Calculated properties

Task: estimate the DFT (r2SCAN) result for scheelite-type RbOsO4.
Answer: lead of parallel spins over the best other order -8.3 meV per magnetic atom

Q: What does DFT (r2SCAN) give for Li9U2S8 (space group R-3m)?
A: The formation energy is -1.57 eV per atom.

Q: What does r2SCAN+U give for cubic MnZrF6 (space group Fm-3m)?
A: The formation energy is -3.64 eV per atom.

Q: What does DFT (r2SCAN) give for Ac2Ir2In (space group C2/c, #15)?
A: The density is 12.33 g/cm³, the cohesive energy is 5.44 eV/atom and the states at Fermi level is 0.598 per eV per atom.

Task: estimate the PBEsol+DMFT at 600 K, paramagnetic result for 2H-barium cobaltate (double counting: following, kelvin: 600).
Answer: paramagnet's gap by DMFT 0.0 eV, mass enhancement by DMFT 2.9, electronic heat capacity coefficient γ by DMFT, per formula unit 46.1 mJ/(mol K²), paramagnet's largest lasting local moment along one axis by DMFT 0.9 μB and largest instantaneous local moment along one axis by DMFT 1.57 μB

Task: estimate the hybrid DFT (HSE06) result for seleninyl bromide (space group P21, #4).
Answer: calculated least direct gap 2.94 eV

Task: estimate the DFT (r2SCAN) result for KRu2Ge2 (space group I4/mmm, #139).
Answer: density 6.34 g/cm³, energy above competing phases 97 meV/atom, cohesive energy 4.37 eV/atom and states at Fermi level 0.61 per eV per atom

Task: estimate the r2SCAN linear response, Monte Carlo result for RbCoO2 (space group Ama2) (transition: Néel).
Answer: Néel temperature by linear response 527 K

Task: estimate the hybrid DFT (HSE06) result for ScVO4 (space group Cmcm).
Answer: calculated least direct gap 4.64 eV
Experiment gives ScVO4 (I41/amd) an optical gap of 3.49 eV (77 K, lowest band of the luminescence excitation spectrum).

Q: What does r2SCAN+U+rVV10 give for CaFeO2 (space group P-4m2)?
A: The largest atomic moment is 3.34 μB, the magnetisation is 0.00 T and the lead of parallel spins over the best other order is -122.2 meV per magnetic atom.

Q: What does r2SCAN+rVV10 give for PbCdO2 (space group P3121, #152)?
A: The net magnetic moment is 0.00 μB per atom.

Task: estimate the r2SCAN+rVV10 result for KHI2 (space group I4/mcm, #140).
Answer: net magnetic moment 0.00 μB per atom

Q: What does r2SCAN+rVV10 give for MgBeI4 (space group I-42m, #121)?
A: The volume is 35.6 Å³ per atom.

Task: estimate the r2SCAN+rVV10 result for Cs2AgCrCl6 (space group P-3m1, #164).
Answer: formation energy -1.77 eV per atom

Q: What does r2SCAN+U give for BeAlMoO4 (space group Pnma)?
A: The net magnetic moment is 0.00 μB per atom.

Q: What does DFT (r2SCAN) give for GdMgIn (space group P63/mmc, #194)?
A: The formation energy is -0.47 eV per atom.